## monoclinic NaLiI3 (C2/m, monoclinic)
r2SCAN+rVV10 results
volume: 33.3 Å³ per atom

## WO3 (I4mm)
r2SCAN+D4 results
volume: 16.1 Å³ per atom
measured: WO3 (P21/c): volume 13.24 Å³/atom (diffraction)

## rhombohedral Ta2CN (R-3m, rhombohedral)
DFT-r2SCAN results
volume: 11.0 Å³ per atom

## orthorhombic BaHgTiSe4 (Ama2, orthorhombic)
DFT-r2SCAN results
volume: 30.4 Å³ per atom

## orthorhombic ScCoSi2 (Cmcm, orthorhombic)
r2SCAN+rVV10 results
volume: 14.7 Å³ per atom

## tetragonal cesium triborate (P4_1, tetragonal)
DFT-r2SCAN results
volume: 15.3 Å³ per atom
measured: CsB3O5 (P212121): volume 13.49 Å³/atom (diffraction)

## tetragonal ThCu2Ge2 (I4/mmm, tetragonal)
DFT-r2SCAN results
volume: 17.5 Å³ per atom

## Mg(ClO2)2 (P21/m)
r2SCAN+rVV10 results
volume: 14.8 Å³ per atom

## hexagonal Cs2RbK(O2)2 (P-6m2, hexagonal)
DFT-r2SCAN results
volume: 22.6 Å³ per atom

## SrPd2Be2 (I4/mmm)
DFT-r2SCAN results
volume: 17.1 Å³ per atom

## RhAs (P63/mmc)
DFT-r2SCAN results
volume: 16.1 Å³ per atom
measured: RhAs (Pnma): volume 15.09 Å³/atom (diffraction)

## cubic ScMgRu2 (Fm-3m, cubic)
DFT-r2SCAN results
volume: 15.6 Å³ per atom

## Na2ZrI6 (P-31m)
DFT-r2SCAN results
volume: 38.7 Å³ per atom

## trigonal Hg2BrF3 (P3m1, trigonal)
r2SCAN+D4 results
volume: 18.4 Å³ per atom

## AgBr2 (C2/m)
r2SCAN+D4 results
volume: 27.7 Å³ per atom

## cubic ZrPtSb (F-43m, cubic)
DFT-r2SCAN results
volume: 22.1 Å³ per atom